[PET-MAD-S 1.6+D3(BJ) (machine-learned potential)] KGaSTe [R3m]: volume = 34 Å³/atom
[EAM (force field)] Ti3Al [P63/mmc], +0.5% uniaxial strain along [0001]: volume = 17 Å³/atom [measured: unstrained Ti3Al (P63/mmc): volume = 16.72 Å³/atom (300 K, diffraction)]
[DFT (PBE)] HfGeSiO6 [P2]: volume = 18 Å³/atom
[DFT-LDA] rocksalt InN: volume = 12 Å³/atom [measured: InN (P63mc): volume = 15.39 Å³/atom (diffraction)]
[SCAN] intermetallic AgCu3Ni2Sn2 [Amm2], 16 GPa: volume = 13 Å³/atom
[DFT (PBE)] ruthenium cobalt nickel silicide RuCoNi2Si8 [P4/mmm]: volume = 14 Å³/atom
[vdW-DF2] GeSnO2 [P4mm]: volume = 20 Å³/atom
[PET-OMAD-S (machine-learned potential)] Cu2TaNbS6 [Pmc21], +0.8% uniaxial strain along [010]: volume = 19 Å³/atom
[SevenNet-l3i5+D3(BJ) (machine-learned potential)] zinc tin oxide ZnSnO2 [P4mm]: volume = 16 Å³/atom
[DFT (PBE)] rocksalt PbS, initialized in the R3m phase: volume = 28 Å³/atom [measured: volume = 25.98 Å³/atom (200 K, diffraction)]
[DFT (PBEsol)] magnesium cadmium zinc oxide Mg2CdZn2O5 [R3m]: volume = 13 Å³/atom
[DFT-LDA] calcium iron niobium oxide Ca2FeNbO6 [P4/mmm]: volume = 11 Å³/atom
[DFT (PBEsol)] Pb2CGe [R3m]: volume = 21 Å³/atom
[DFT (PBE)] GeWO5 [Pmma], +1% uniaxial strain parallel to [100]: volume = 11 Å³/atom
[DFT-LDA] intermetallic Ni3Pt [Fm-3m] (remark: doubtful): volume = 11 Å³/atom
[MACE-MPA-0 (machine-learned potential)] intermetallic WMo6 [R-3], -3% (0001) biaxial strain: volume = 15 Å³/atom